Computed values

crystal	symmetry	system	theory	remark	result	experimental value
HfFeSi	Pnma	-	PET-OMat-S (machine-learned potential)	-	volume 14.5 Å³ per atom	-
Cd1 I4 Pb1	#10	free-standing 2D crystal, number of layers: 1	MACE-MPA-0+D3(BJ) (machine-learned potential)	-	cleavage energy 0.20 J/m²	-
Hf1 Nb2 O8 Zr1	#6	V<sub>O</sub><sup>0</sup> (next to 2 Hf, 1 Nb and 1 Zr), 24-atom simulation cell	DFT-LDA	-	density of states within about 0.4 eV of the Fermi level 0.421 states/eV per atom	-
Al1 B1 N2 (11-20) surface	#156	slab thickness = 8.6 Å	HSEsol	-	ionization energy 6.00 eV	-
Mo1 Si6 W2 (001) surface	#12	slab thickness = 8.9 Å	DFT (r2SCAN)	-	theoretical band gap 0.00 eV	-
B1 lead(II) selenide (110) surface	-	slab thickness = 8.6 Å	DFT (PBEsol)	-	mean distance to the nearest neighbour 2.847 Å; distance between the film's outermost nuclei 6.309 Å; shortest distance between two atoms 2.841 Å	-
ZnCdIn4Se8	C2	-	PET-MAD-S 1.6+D3(BJ) (machine-learned potential)	-	bulk modulus 34 GPa	-
disodium triselenide (Na<sub>2</sub>Se<sub>3</sub>)	#36	-	DFT (r2SCAN)	doubtful	hole mass (harmonic mean over directions) 0.971 m_e	-
ordered CdSe<sub>0.5</sub>Te<sub>0.5</sub>	#115	-	hybrid DFT (HSE06)	-	theoretical widest gap near the Fermi level 1.296 eV; theoretical gap between filled and empty levels 1.296 eV	-
AlSb	F-43m	-	DFT (PBE)	doubtful	mean electronic relative permittivity 12.07; long-wavelength refractive index (mean over directions) 3.474	electronic permittivity 10.24 (zincblende, from refractive index), refractive index 3.5 (at the band-gap energy)
B3 N2 P1 (100) surface	#44	slab thickness = 5.5 Å	DFT-LDA	-	electron affinity 4.55 eV	-
ordered Ta<sub>0.5</sub>Nb<sub>0.5</sub>P	#7	-	DFT (PBEsol)	-	lattice constant a 4.689 Å; lattice constant b 4.691 Å; lattice constant c 6.104 Å; density 8.998 g/cm³; mean distance to the nearest neighbour 2.512 Å; β of the conventional cell 112.6 °	-
TaWS4	P-3m1	-	rev-vdW-DF2	-	density of states within about 0.4 eV of the Fermi level 0.332 states/eV per atom	-
HfZrSSe3	P3m1	neutral Hf vacancy, 24-atom cell	DFT (r2SCAN)	doubtful: the moment doesn't fit the electron count, so bands are partly filled on this k-mesh	net spin moment of the cell 2.562 μB; largest spin moment on one atom 0.286 μB	-
gold monobromide (AuBr)	#138	free-standing 2D crystal, 2L	HSE06@PBE	-	theoretical smallest direct gap 2.585 eV	-
Nb1 Pd1 S6 Ta1	#8	-	DFT-LDA	doubtful: it includes the strain energy of another functional's geometry	formation energy -1.01 eV per atom	-
MgCdTe2	R3m	neutral Cd-on-Te antisite (next to 1 Cd and 3 Mg), under -2% of biaxial strain in the (0001) plane ({111} on the underlying cubic axes), 28-atom cell, from the pure elements	PET-OMat-S (machine-learned potential)	-	formation energy 3.38 eV	-
zirconium oxide (ZrO<sub>2</sub>)	#29	(100) facet, slab thickness = 10.4 Å	WC	-	theoretical band gap 3.55 eV	bulk ZrO2 (P21/c): band gap 5.5 eV
LiF	Fm-3m	neutral F vacancy, 54-atom cell	DFT (PBEsol)	-	net spin moment of the cell 1 μB; largest spin moment on one atom 0.017 μB	-
Ca1 Ga2 Sb2	#166	V<sub>Ca</sub><sup>0</sup>, 35-atom simulation cell	DFT (r2SCAN)	-	density of states within about 0.4 eV of the Fermi level 0.148 states/eV per atom	-
Bi1 Sb1 Te3	#12	free-standing 2D crystal, number of layers: 1	r2SCAN+D3(BJ)	-	cleavage energy 0.32 J/m²	-
MgZn5O6	P3m1	-	DFT (PBEsol)	-	lattice constant a 3.241 Å; lattice constant c 15.56 Å	-
palladium (Pd)	#225	(110) facet, slab thickness = 9.7 Å	revPBE	-	density of states within about 0.2 eV of the Fermi level 2.327 states/eV per atom	-
ordered Hf<sub>0.5</sub>Zr<sub>0.5</sub>O<sub>2</sub>	#88	-	DFT (PBE)	-	theoretical widest gap near the Fermi level 4.348 eV; theoretical gap between filled and empty levels 4.348 eV	-
C	-	sheet	HSEsol	-	theoretical band gap 0.00 eV	-
ordered Mg<sub>0.2</sub>Zn<sub>0.8</sub>S	#160	-	PBE+D3(BJ)	-	formation energy -1.00 eV per atom	-
CoAl3	R-3m	(11-20) surface, 5.6 Å film	DFT (PBEsol)	-	surface energy 1.57 J/m²	-
tin(IV) nitride (Sn<sub>3</sub>N<sub>4</sub>)	#141	Ga<sub>Sn</sub> (4-fold site), 1-in-12 replacement	mBJ	-	net spin moment of the cell 1 μB; largest spin moment on one atom 0.129 μB	-
ordered MgS<sub>0.5</sub>Se<sub>0.5</sub>	#115	V<sub>Mg</sub><sup>0</sup>, 32 atoms per supercell, pure elements as reference	DFT-LDA	doubtful: it includes the strain energy of another functional's geometry	formation energy 5.90 eV	-
η-Ta<sub>2</sub>N<sub>3</sub> (100) surface	#62	slab thickness = 8.2 Å	DFT (PBEsol)	-	work function 4.86 eV	-
ordered Ba<sub>0.5</sub>Sr<sub>0.5</sub>O	#166	-	DFT-LDA	-	lattice constant a 3.726 Å; lattice constant c 18.37 Å	-
In8 S1 Se4 Te3	-	free-standing 2D crystal	hybrid DFT (HSE06)	doubtful	ionization energy 6.11 eV	-